Computed values

Crystal, Space group, Functional, V/N [Å^3/atom], expt.
Y₃MgRhPt₂Zn₂, Amm2, r2SCAN, 20, -
CsRb3Cu2P2, Pm, r2SCAN+rVV10, 29, -
SrCaSn, P2₁/m, r2SCAN, 35, SrCaSn (Pnma): volume = 35.12 Å³/atom (diffraction)
ordered MgIn₀.₂₅Ga₃.₇₅, P4/mmm, r2SCAN, 18, -
CsK₂Tl₃I₆, C2/m, r2SCAN+rVV10, 45, -
C₁₆H₁₆CaO₅S, Cmc2₁, r2SCAN+rVV10, 10, -
FrPbBiCl₆, P312, r2SCAN+rVV10, 39, -
HfPdIn, P-62m, r2SCAN, 19, -
Gd₈CrTe₁₃Cl, Cmc2₁, r2SCAN+rVV10, 29, "volume = 28.62 Å³/atom (153 K, diffraction)"
PdCu₃Al₂, Fddd, r2SCAN, 13, -
MgNi6Al8, R-3, r2SCAN, 14, -
Pd₉Sn₂Sb, P4/mmm, r2SCAN, 16, -
Ca2CdSnCl8, P2/m, r2SCAN+rVV10, 27, -
Sc₃PtIn₃Ge₂, P-62m, r2SCAN, 20, -
EuCuF₆, R-3, r2SCAN, 14, -
LaPd9Sn2, P4/mmm, r2SCAN, 17, -
NaBaUN3, C2/c, r2SCAN, 18, -
Ba₂RhGa₂, C2/m, r2SCAN, 29, -
RbPuO₃, Pm-3m, r2SCAN, 16, -
NiPt₂Au, R-3m, r2SCAN, 15, -
Ba3GaSb2O9, P-3m1, r2SCAN, 14, -
Ti3WIr2, Cmmm, r2SCAN, 15, -
V₄W₅Cr, P4/mmm, r2SCAN, 14, -
SrRhAl3, P4/nmm, r2SCAN, 21, -